According to PBEsol, Bi3NbO7 (C2221) (+2.4% biaxial strain in the (010) plane) has a volume per atom of 15 Å³ per atom.
According to PBEsol, HfGe2 (Cmcm) (+2% uniaxial strain along [001]) has a volume per atom of 17 Å³ per atom. Measurements on unstrained HfGe2 (Cmcm) find a volume of 18.03 Å³/atom (diffraction).
According to SCAN+rVV10, RbYbS2 (P63/mmc) has a volume per atom of 26 Å³ per atom. As measured, RbYbS2 (R-3m) has a volume of 26.11 Å³/atom (293 K, diffraction).
At the PBEsol level, CsRuO₃ (R-3m) shows a volume per atom of 17 Å³ per atom.
According to PBEsol, Cd₂SiGeO₆ (R-3) (R-3 order with 0% unlike pairs) has a volume per atom of 11 Å³ per atom.
At the r2SCAN level, Ti₃Nb₂V₂N₇ (R3m) (at 5 GPa) shows a volume per atom of 9 Å³ per atom.
According to r2SCAN, MnPb₄ (Fmmm) (remark: not the ground state) has a volume per atom of 30 Å³ per atom.
At the r2SCAN level, Hf₂NbVO₈F₂ (Cm) shows a volume per atom of 16 Å³ per atom.
At the r2SCAN level, Ag₂GeTe₃ (Cmc2₁) (-1.5% biaxial strain in the (100) plane) shows a volume per atom of 31 Å³ per atom.
At the PET-OMat-S (machine-learned potential) level, V₅Te₄ (I4/m) (at 6 GPa) shows a volume per atom of 19 Å³ per atom.
According to r2SCAN, monoclinic NbTe₂ (+2.25% uniaxial strain along [010]) has a volume per atom of 28 Å³ per atom. Measurements on unstrained NbTe2 (C2/m) find a volume of 26.20 Å³/atom (diffraction).
At the r2SCAN level, HgS (R3m) shows a volume per atom of 26 Å³ per atom. Measurements on HgS (F-43m) find a volume of 25.05 Å³/atom (diffraction).
At the r²SCAN+SOC level, W₃Si₂ (P4/mbm) (-2% biaxial strain in the (001) plane) shows a volume per atom of 14 Å³ per atom.
At the GFN1-xTB (tight binding) level, Ga₄Al₃NAs₆ (R3m) shows a volume per atom of 21 Å³ per atom.
At the r2SCAN level, IrNiFe₂Ag₃ (Cm) shows a volume per atom of 15 Å³ per atom.
At the PBEsol level, RuPd3Ge2Si2 (P4mm) shows a volume per atom of 14 Å³ per atom.